PBE0@PBE predicts that InAlS$_3$ (P6$_3$/mmc) has a calculated smallest direct gap of 2.893 eV.
r²SCAN predicts that cuprite (cuprous oxide) has a calculated smallest direct gap of 0.728 eV. In experiments on Cu2O (Pn-3m), the band gap is 2.1 eV (cuprite).
r²SCAN gives ordered In$_{0.6}$Al$_{0.4}$As (Cm) ((001)-plane biaxial strain: +0.75%) a calculated smallest direct gap of 0.903 eV.
DFT-LDA gives alpha-boron (uniaxially strained by -0.75% along [1$\bar{1}$00]) a calculated smallest direct gap of 1.801 eV. When B (amorphous) is measured, the smallest direct gap is 1.38 eV (film, from spectral dependence of imaginary permittivity, optical constants).
HSE gives Mg$_5$Zn$_2$Se$_7$ (Immm) a calculated smallest direct gap of 1.480 eV.
HSE06@PBE predicts that CsKAgSbCl6 (P4/nmm) has a calculated smallest direct gap of 3.070 eV.
r²SCAN gives rhombohedral LaAlO3 (R-3c) (at 12 GPa) a calculated smallest direct gap of 4.442 eV. Experiment gives LaAlO3 (R-3c) at ambient pressure a band gap of 5.6 eV (single crystal, optical measurement).
SCAN predicts that TiO$_2$ (titanium dioxide) (P3$_2$21) has a calculated smallest direct gap of 3.935 eV. Experiment gives TiO2 (anatase, I41/amd) a smallest direct gap of 3.98 eV (experiment quoted from earlier work).
SCAN predicts that rocksalt scandium nitride ((001)-plane biaxial strain: -2.25%) has a calculated smallest direct gap of 1.143 eV. When unstrained ScN (rock-salt, Fm-3m) is measured, the smallest direct gap is 2.1 eV.
HSE06@PBE predicts that rocksalt strontium oxide (Fm$\bar{3}$m) (P = 4 GPa) has a calculated smallest direct gap of 5.070 eV. Measurements on SrO (NaCl structure, Fm-3m) at ambient pressure find a smallest direct gap of 5.79 eV (2 K, at X).
DFT-LDA gives SnBrI (P3m1) (on the lattice of PbBrI) a calculated smallest direct gap of 1.694 eV.
r²SCAN gives AuScSe$_2$ (P3m1) a calculated smallest direct gap of 0.225 eV.